Calculated properties

[PBE+D3(BJ)] InTeI (space group P2_1/c): harmonic mean of the directional hole effective masses = 0.533 mₑ
[LDA+U] VCrO2Cl2 (space group Pmm2): harmonic mean of the directional hole effective masses = 2.053 mₑ, GH = 32.96 GPa, E_VRH = 81.86 GPa, largest single-site spin moment (m_max) = 2.945 μB
[LDA] ordered CdIn0.5Ga1.5S4 (space group C2): harmonic mean of the directional hole effective masses = 0.516 mₑ
[LDA] 4H-GaSe: harmonic mean of the directional hole effective masses = 0.207 mₑ [measured: GaSe (P63mc): hole mass 1.17 m_e (film, 3 layers, in the basal plane, room-temperature ARPES)]
[PBE+D3(BJ)] 3R-MoS2: harmonic mean of the directional hole effective masses = 0.687 mₑ [measured: MoS2 (2H, P63/mmc): hole mass 0.8 m_e (in the basal plane, 20 K, ARPES)]
[PBE+D3(BJ)] HfSn2S6 (space group C2/m), nanosheet, 1 ML: harmonic mean of the directional hole effective masses = 0.378 mₑ
[r²SCAN+D3(BJ)] 3R-WS2, nanosheet, N = 3 layers: harmonic mean of the directional hole effective masses = 0.747 mₑ
[PBEsol] ordered Sr0.5Ca0.5PbO3 (space group I-42m) (remark: doubtful: the gap is so narrow that the bands may be inverted): harmonic mean of the directional hole effective masses = 0.708 mₑ